Computed values

crystal & space group & case & functional & volume per atom [Å³ per atom] & measured \\
\hline
TiMoCN & P3m1 & -1% axial strain in the [0001] direction & DFT (PBEsol) & 10.1 & - \\
β-TaNO & P21/c & +0.75% uniaxial strain along [100] & PET-MAD-S 1.6 (machine-learned potential) & 10.7 & unstrained TaNO (P21/c): volume 10.76 Å³/atom (diffraction) \\